First-principles data

Compound & Symmetry & Case & Theory & Remark & Result & expt. \\
\hline
SrCaTi$_{2}$O$_{6}$ & I$\bar{4}$2m & (100) surface plane, thickness t = 8.1 Å & PET-OMat-S (machine-learned potential) & - & surface energy 0.9 J/m^2 & - \\
In$_{2}$AlAs$_{2}$Sb & Imm2 & neutral Sb vacancy, supercell size: 30 atoms & PBE & doubtful: the moment doesn't fit the electron count, so bands are partly filled on this k-mesh & total spin moment m$_{s}$ of the cell 0.580 Bohr magnetons; largest single-site spin moment (m$_{max}$) 0.028 Bohr magnetons & - \\
cubic CsHgCl$_{3}$ & - & neutral Cs self-interstitial, 40-atom supercell, elemental reference states & AM05 & doubtful & E$_{form}$ -1.7 eV & - \\
B2 MgAu & Pm$\bar{3}$m & (110) surface plane, thickness t = 16.1 Å & LDA & - & density of states within about 0.2 eV of the Fermi energy 0.322 states/eV per atom & - \\
CrMoO6 & P4cc & - & LDA & - & calculated bandgap 0.0 eV & - \\
RuNi & P4/mmm & - & r2SCAN+rVV10 & - & density of states within about 0.2 eV of the Fermi energy 1.216 states/eV per atom; ⟨v$_{F}$⟩ 4.097 10⁵ m/s & - \\
PtGe$_{2}$ & Pnnm & Bi atom occupying a Ge lattice site, 1-in-16 replacement & LAK & - & density of states within about 0.4 eV of the Fermi energy 0.314 states/eV per atom & - \\
Ga3SbAs2 & P3m1 & (11-20) surface, 8.4 Å film & HSE06 & - & E$_{vac}$ − E$_{VBM}$ 5.2 eV & - \\
BaSeS$_{3}$ & P2$_{1}$/m & (001) surface plane, thickness t = 6.8 Å & PBE0@PBE & - & E$_{vac}$ − E$_{VBM}$ 6.0 eV & - \\
Mg$_{3}$P$_{2}$ & P$\bar{3}$m1 & (11$\bar{2}$0) surface plane, thickness t = 8.3 Å & PBEsol+D3 & - & E$_{vac}$ − E$_{CBM}$ 3.3 eV & - \\
Zn2SiO4 & I-42d & neutral Zn vacancy, 28-atom cell & r2SCAN & - & total spin moment m$_{s}$ of the cell 2 Bohr magnetons; largest single-site spin moment (m$_{max}$) 0.204 Bohr magnetons & - \\
BAl$_{3}$N$_{4}$ & P$\bar{4}$3m & Co atom occupying a B lattice site, 1-in-4 replacement & HSEsol & doubtful & calculated largest energy gap near the Fermi level 1.369 eV; total spin moment m$_{s}$ of the cell 4 Bohr magnetons & - \\
antifluorite Ir$_{2}$P & - & (111) surface plane, thickness t = 6.5 Å & PBE & - & electron work function 4.9 eV & - \\
MoN & I4/mmm & - & PBE & - & ΔE$_{f}$ -0.2 eV/atom & MoN (phase not stated): formation enthalpy = -70 kJ/mol \\
Sc2In & P63/mmc & (10-10) surface, 17.3 Å film & PBEsol & - & density of states within about 0.2 eV of the Fermi energy 1.129 states/eV per atom & - \\
alpha-TiCl$_{3}$ & - & freestanding sheet, layer count 2 & LDA & - & cleavage energy E$_{cl}$ 0.2 J/m^2 & - \\
Ru & - & (10$\bar{1}$0) surface plane, thickness t = 4.7 Å & PBEsol & - & electron work function 5.0 eV & work function = 4.6 eV (single crystal, (10-10) face, recommended from several methods) \\
xenotime YPO$_{4}$ & - & - & rSCAN & doubtful: it includes the strain energy of another functional's geometry & ΔE$_{f}$ -3.3 eV/atom & - \\
VMoC2 & R-3m & - & vdW-DF-cx & - & calculated bandgap 0.0 eV & - \\
PdNiGeSi & - & (010) thin film, thickness ≈ 12 Å, indices referred to the ordered cell, V substituted for the outermost Ge & r2SCAN & - & density of states within about 0.2 eV of the Fermi energy 0.470 states/eV per atom; spin polarisation in the vicinity of the Fermi level 21.80 %; largest single-site spin moment (m$_{max}$) 2.339 Bohr magnetons & - \\
InAl$_{2}$BP$_{4}$ & P3m1 & (11$\bar{2}$0) surface plane, thickness t = 9.4 Å & PBEsol+D3 & doubtful: it includes the strain energy of another functional's geometry & surface energy 0.6 J/m^2 & - \\
C & Fd$\bar{3}$m & - & PBE & - & volume per atom 6 Å³/atom & volume = 5.67 Å³/atom (303 K, diffraction) \\
ScInO3 & R-3 & - & SevenNet-l3i5 (machine-learned potential) & - & ΔE$_{f}$ -2.5 eV/atom & - \\
ZrPtSi$_{2}$ & Pmn2$_{1}$ & (100) surface plane, thickness t = 12.3 Å & PBE & - & electron work function 4.1 eV & - \\
PbSi$_{3}$C$_{3}$Sn & Pm & - & r2SCAN & - & density of states within about 0.4 eV of the Fermi energy 0.223 states/eV per atom & - \\
Zr4CN3 & Cmmm & - & PBE+SOC & - & density of states within about 0.4 eV of the Fermi energy 0.296 states/eV per atom & - \\
LiNbO3-type MgSiO$_{3}$ & - & (11$\bar{2}$0) surface plane, thickness t = 9.8 Å & HSE06@PBE & - & E$_{vac}$ − E$_{VBM}$ 7.8 eV & - \\
HfSiO$_{4}$ & Cmmm & (010) surface plane, thickness t = 13.0 Å & PBE & - & E$_{vac}$ − E$_{CBM}$ 5.9 eV & - \\
SrVN2 & P21/c & - & PBE & - & calculated minimum direct band gap 0.253 eV & - \\
BaSrHf2O6 & Cmmm & - & PBE & - & volume per atom 15 Å³/atom & - \\
Zr$_{3}$CN & R3c & neutral C vacancy, 30-atom supercell, elemental reference states & r2SCAN & - & E$_{form}$ 1.8 eV & - \\
Al3PAsSb & P3m1 & Si substituting for Al (next to 3 As and 1 Sb), 3.7% Si & r2SCAN & - & lattice parameter a 4.074 angstrom; unit cell dimension c 10.02 angstrom; avg. dopant–NN distance (4 neighbors) 2.485 angstrom; change in cell volume per atom -0.412 % & - \\